formula  space group  case  method  remark  result  expt.
thortveitite (Sc2Si2O7)  -  -1.2% (001) biaxial strain  optB88-vdW  -  computed minimum direct energy gap 4.588 eV  -
cubic BaMoO3  -  -  MS0  -  volume 13.2 Å³ per atom  -
ZrNbTiN3  P6322  -  PBEsol+SOC  -  computed band-gap energy 0.00 eV  -
ZnZr3  Cmcm, #63  constrained to the MgZr3 lattice  HSE06  -  computed band-gap energy 0.00 eV  -
PbTi4O9  C2, #5  constrained to the PbGe4O9 lattice  DD-PBE0  -  computed minimum direct energy gap 4.604 eV  -
SrAuO2  C2/m  -  PBEsol  -  one-third of the trace of the high-frequency dielectric tensor 6.487; orientationally averaged refractive index in the long-wavelength limit 2.547  -
NaLiGa2Te4  I-4, #82  -  LDA  -  hole effective mass m_h* harmonically averaged over directions 0.376 mₑ  -
Cu2NiSiO4  P2/m, #10  -  r2SCAN  -  conduction-band effective mass 0.73 mₑ  -
Sc4InAl  P-6m2  +3% shear strain between [0001] and [1-100]  r2SCAN  -  computed band-gap energy 0.00 eV  -
Hf2AsP  R3m, #160  -  PBEsol  without LO-TO splitting  highest Γ-point phonon frequency 386 cm⁻¹  -
Co2NiSi3P6  C2, #5  -  LDA  -  density of electronic states g(E) within roughly 0.4 eV on either side of the Fermi level 0.462 states/eV per atom  -
Cd3Zn2Se2Te3  Imm2  -  HSE06  -  computed band-gap energy 1.45 eV  -
AgCNS  Pnnm, #58  -0.75% (001) biaxial strain  PBEsol  -  computed minimum direct energy gap 2.160 eV  -
TiNbWAl9  Fmm2, #42  -  PBEsol  -  density of electronic states g(E) within roughly 0.4 eV on either side of the Fermi level 0.237 states/eV per atom; G_VRH 107.2 GPa; Hill Young's modulus E_H 253.9 GPa; Hill-averaged Poisson ratio 0.184; longitudinal wave speed c_L in a polycrystal 7.337 km s⁻¹; polycrystalline shear wave velocity 4.565 km s⁻¹  -
KSnFI2  P2_1/m, #11  -  rVV10  -  lowest optical-branch frequency at the BZ center (negative for an imaginary mode) 32.64 cm⁻¹  -
CaAl2O4  P2_1/m, #11  -2.4% uniaxial strain parallel to [100]  r2SCAN  -  lowest optical-branch frequency at the BZ center (negative for an imaginary mode) 165.2 cm⁻¹; one-third of the trace of the high-frequency dielectric tensor 3.074; orientationally averaged refractive index in the long-wavelength limit 1.753  unstrained CaAl2O4 (P21/c): refractive index 1.643 (at 589 nm, single value)
In4Se3S  Cm, #8  -  HSE06+D3(BJ)  -  heat of formation -0.62 eV/atom  -
Mg3Zn2S5  R-3m, #166  -  PBEsol  -  volume 16.8 Å³ per atom  -
Zr6Al3CN2  C2/m, #12  -  HSE12s  without LO-TO splitting  highest Γ-point phonon frequency 624 cm⁻¹  -
Cs2KRbAu4Se4  Imm2  +2% uniaxial strain along [100], other dimensions held  SCAN  -  computed band-gap energy 2.04 eV  -
MgLaCuP2  P3m1  -  r²SCANh+SOC  -  computed band-gap energy 1.19 eV  -
TiSe  P-6m2  -  PBEsol  -  volume 16.5 Å³ per atom  TiSe (P63/mmc): volume 17.06 Å³/atom (diffraction)
D03 Fe3Al  -  (001) biaxial strain, ε_∥ = +2%, ε_⊥ = 0  HSE12s  doubtful: the cells may be in different spin or electronic states, so their differences needn't come from the stated change  magnetic moment 2.27 Bohr magnetons per atom  unstrained Fe3Al (Fm-3m): saturation moment per atom 1.3 μB
GeO2  Ibam, #72  -  HSE06  -  computed band-gap energy 5.32 eV  GeO2 (rutile, P42/mnm): band gap 4.6 eV (single crystal, spectroscopic ellipsometry)